Simulation summary

L12 Ni3Ge was studied in PET-OMat-S (machine-learned potential), where its enthalpy of formation equals -0.3 eV per atom. In experiments on Ni3Ge (Pm-3m), the formation enthalpy is -117 kJ/mol.
Within r2SCAN, Hf1 Mo4 Zr1 in F-43m, no. 216 (P = 10 GPa) is found to have an electronic DOS in a window of about ±0.2 eV centered on the Fermi energy of 0.488 states/eV per atom.
Co8 Ta6 Zn15 in Fm-3m, no. 225 was studied in PBE, where its average volume per atom equals 14 Å³ per atom.
Co3Au3Sn2 in Pmm2 was studied in PET-OMat-S (machine-learned potential), where its enthalpy of formation equals 0.2 eV per atom.
Within PBE, B1 N2 Sc1 in P-3m1, no. 164 (in the AlBN2 lattice) (remark: doubtful) is found to have an electronic DOS in a window of about ±0.2 eV centered on the Fermi energy of 0.506 states/eV per atom.
rhombohedral GaLaO3 was studied in PBE, where its length of lattice vector a equals 5.595 Å, its lattice parameter c equals 13.46 Å, its ρ_calc equals 7.006 g/cm3, its mean nearest-neighbour (NN) spacing equals 2.086 Å, its d_min(La–first shell) equals 2.412 Å and its maximum distance from La to its first-shell neighbors equals 2.412 Å. Experiment gives it a = 5.579, c = 13.54 Å (high-temperature, LaAlO3 type, high-temperature phase, hexagonal axes). Experiment gives GaLaO3 (perovskite, Pnma) a density of 7.208 g/cm³ (from unit-cell volume).
Within HSE06@PBE, As2 Ga3 P1 in P3m1, no. 156 is found to have a computed E_g (direct) of 1.617 eV.
Within PBEsol+D3, Cd2SSe in P4/mmm (+1.6% uniaxial strain along [001], other dimensions held) is found to have a computed band gap of 0.0 eV.
titanium dioxide(B) (uniaxial strain ∥ [010]: -1%) was studied in Buckingham (force field), where its average volume per atom equals 12 Å³ per atom. As measured, unstrained TiO2 (P42/mnm) has a volume of 10.38 Å³/atom (diffraction).
O4 Y2 Zn1 in R3m, no. 160 (-3% (11-20) biaxial strain) was studied in PET-OMat-S (machine-learned potential), where its energy relative to the unstrained structure equals 11.26 meV/atom and its average of the two in-plane principal stresses (tension taken as positive) equals -3.968 GPa.
Within WC, Ga1 In1 Sb2 in P3m1, no. 156 (-1% (0001) biaxial strain) is found to have a computed band gap of 0.0 eV. In the lab, unstrained Ga0.5In0.5Sb (alloy, F-43m) shows a band gap of 0.34 eV.
Within LDA, Ga2 Sb3 Tl1 in I-4m2, no. 119 is found to have an electronic DOS in a window of about ±0.2 eV centered on the Fermi energy of 0.039 states/eV per atom.